Task: estimate the HSEsol result for dysprosium gallium garnet in Ia-3d.
Answer: formation energy from the elements -2.8 eV atom⁻¹

Q: What does PBE+D3, under hydrostatic pressure give for orthorhombic gadolinium orthoferrite?
A: The bulk modulus B is 172 GPa.
In the lab, it shows a bulk modulus of 182 GPa (GdFeO3-type perovskite, isothermal, from high-pressure compression).

Q: What does PBE0 give for La4Cu6MnS10 in P-1?
A: The computed energy gap is 3.2 eV.

Q: What does HSEsol give for corundum-type Mg4Nb2O9 (remark: of the electrons alone, at long wavelengths)?
A: The n is 1.91 and the birefringence Δn is 0.0218.

Q: What does HSE06+D3 give for Ti3AlC2 in P63/mmc (remark: without LO-TO splitting)?
A: The highest Γ-point phonon frequency is 722 cm⁻¹.
Experiment gives it a highest zone-centre phonon of 663 cm⁻¹ (by Raman scattering).

Task: estimate the PBE+U result for monoclinic chromium(III) chloride.
Answer: magnetic moment per atom 0.8 μB per atom
Measurements on CrCl3 (rhombohedral low-temperature phase, R-3) find a saturation moment per atom of 0.75 μB (in a saturating field, 2 K, magnetization).

Task: estimate the revPBE result for D019 yttrium trialuminide in P6_3/mmc.
Answer: formation energy from the elements -0.4 eV atom⁻¹
Experiment gives YAl3 (P63/mmc) a formation enthalpy of -186 kJ/mol (give or take 0.019, at 298 K, by high-temperature Calvet calorimetry).

Task: estimate the DFT (PBE) result for ZnCr2Se4 in Fd-3m.
Answer: average volume per atom 21 Å³ per atom